DFT results

C$_{14}$H$_{12}$O$_8$S$_4$ (space group P-1); HSE06+D3; volume 12 Å³ per atom; vs experiment: volume = 11.43 Å³/atom (100 K, diffraction)
double perovskite Ba₂CdWO₆ (space group Fm3̄m); PBEsol (remark: doubtful; without LO-TO splitting); highest zone-center phonon 839 cm⁻¹; vs experiment: highest zone-centre phonon = 845 cm⁻¹ (powder, Raman)
MnNi$_6$ (space group C2/m), on the lattice of MnFe6; PBEsol; mean distance to the nearest neighbour 2.394 Å; mean distance from the Ni site to its 12 nearest neighbours 2.418 Å
AlGaS$_2$ (space group Cm); r2SCAN+D3(BJ); computed band gap 1.8 eV
8H-SiC (space group P6$_3$mc), -0.8% biaxial strain in the (11-20) plane; PBEsol; electron effective mass 0.37 electron masses; vs experiment: unstrained SiC (α, wurtzite, P63mc): electron mass = 0.6 m_e
Cu$_2$CdSiTe$_4$ (space group Aem2); B3PW91; computed band gap 1.6 eV
BaMgAu2Zn (space group C2); r²SCAN; density 8.617 g/cm³; mean distance to the nearest neighbour 2.832 Å; lattice constant a 6.286 Å; lattice constant b 18.64 Å; lattice constant c 6.882 Å; β of the conventional cell 117.1 °
MnFe$_3$Pd$_3$Ni (space group Pmm2); r²SCAN (remark: doubtful: the average over energy may be far from the value at the Fermi level itself, and can even change the other way); density of states within about 0.2 eV of the Fermi level 0.606 states/eV per atom
C$_7$H$_7$NO$_3$Se (space group P-1); HSE06+D3; volume 10 Å³ per atom
C4H8N2O2Se (space group P-1), at 3 GPa; r2SCAN+D3(BJ)-ATM; volume 8 Å³ per atom
GePb$_8$C$_3$ (space group P3m1), -0.5% biaxial strain in the (0001) plane; HSE06; density of states within about 0.4 eV of the Fermi level 0.335 states/eV per atom
NbMoN2 (space group Pmma); SCAN; density of states within about 0.2 eV of the Fermi level 0.441 states/eV per atom
ScCuOSe (space group R-3m); PBEsol; volume 15 Å³ per atom
CaCrF$_6$ (space group R-3m); r²SCAN; volume 12 Å³ per atom; vs experiment: CaCrF6 (R-3): volume = 14.54 Å³/atom (diffraction)
Sc$_6$C$_3$N$_2$ (space group R-3m); PBEsol; bulk modulus 125 GPa
Ga$_2$SeTe$_2$ (space group Imm2), +1.5% uniaxial strain along [100]; PET-OMAD-S+D3(BJ) (machine-learned potential); volume 27 Å³ per atom